First-principles data

Q: What does rev-vdW-DF2 give for ordered AlTe0.25Se0.25S0.5 [R3m] (external pressure of 4 GPa)?
A: The calculated bandgap is 0.16 eV.

Q: What does DFT-PBEsol give for Ba2ZrTiO6 [Fm-3m]?
A: The calculated bandgap is 2.39 eV.
In experiments on Ba2ZrTiO6 (alloy, Pm-3m), the band gap is 3.3 eV (diffuse reflectance).

Q: What does DFT-PBEsol give for Ba2GaNbO6 [I4/mmm] (using the Sr2GaNbO6 cell parameters)?
A: The calculated bandgap is 3.50 eV.

Task: estimate the DFT-PBEsol result for Ba2CaRuSe6 [I4/m].
Answer: calculated bandgap 0.00 eV